Computed values

Na2AlBC2 (space group P-6m2, hexagonal), P = 2 GPa by PBEsol → length of lattice vector a 3.147 Å, c-axis length 8.505 Å, density 2.453 g/cm³, nearest-neighbor distance averaged over all atoms 2.113 Å, shortest center-to-vertex distance in the C coordination polyhedron 1.817 Å, longest center-to-vertex distance in the C coordination polyhedron 1.817 Å
ordered Ga0.5Al0.5Sb (space group C2/m, monoclinic) by revPBE (remark: doubtful: the k-mesh, or the interpolation on it, may be too coarse) → average DOS within approximately ±0.2 eV of the Fermi level 0.343 states/eV per atom, average vF 9.849 10⁵ m/s
GaAlAsSb (space group P3m1), +1.6% biaxial strain in the (0001) plane, other dimensions held by PET-OMat-S (machine-learned potential) (remark: without LO-TO splitting) → highest phonon wavenumber at q = 0 (without LO–TO splitting) 295 cm-1
Si6C5Ge (space group P3m1, trigonal) by r²SCAN+rVV10 (remark: doubtful: it includes the strain energy of another functional's geometry) → heat of formation -0.10 eV/atom
fluorite-type nickel disilicide by LDA → bulk modulus B0 165 GPa
antiperovskite Sc3BPb by MS2 → atomic volume 20.5 Å3/atom; vs lab value: volume 19.75 Å³/atom (diffraction)
Ta6CN2 (space group P312, trigonal) by PET-OMAD-S (machine-learned potential) (remark: without LO-TO splitting) → highest phonon wavenumber at q = 0 (without LO–TO splitting) 690 cm-1
CuInSe2 (space group P3m1), +2% biaxial strain in the (0001) plane by PET-MAD-S 1.6 (machine-learned potential) → lowest optical-branch frequency at the BZ center (negative for an imaginary mode) 34.16 cm-1
TaSTe (space group R3m, rhombohedral) by r²SCAN+D3(BJ) → heat of formation -0.80 eV/atom
boron phosphide (BP) (space group P-6m2, hexagonal) by GFN1-xTB (tight binding) → c44 1.20 GPa, Poisson's ratio (Voigt–Reuss–Hill average) 0.288; vs lab value: BP (F-43m): Poisson's ratio 0.19
InAl2BP4 (space group P3m1, trigonal), uniaxially strained by -0.75% along [0001] by r2SCAN → avg. transverse strain εT 0.175 %
FeBN2 (space group P-6m2, hexagonal) by rVV10 → density of states at the Fermi level 0.383 states/eV per atom, average vF 3.463 10⁵ m/s
Sn2BiTaO6 (space group I4/m, tetragonal) by LAK (remark: doubtful: it includes the strain energy of another functional's geometry) → heat of formation -1.77 eV/atom
WReTe4 (space group P-6m2, hexagonal) by LDA (remark: doubtful: it includes the strain energy of another functional's geometry) → heat of formation 0.07 eV/atom
ordered Zr0.5Ti1.5Te2P, atomically thin sheet, ε_biax = +3% in plane by PBE → average DOS within approximately ±0.2 eV of the Fermi level 0.385 states/eV per atom
BaPbTi2O6 (space group I4mm) by PBE+U → calculated direct band gap 2.475 eV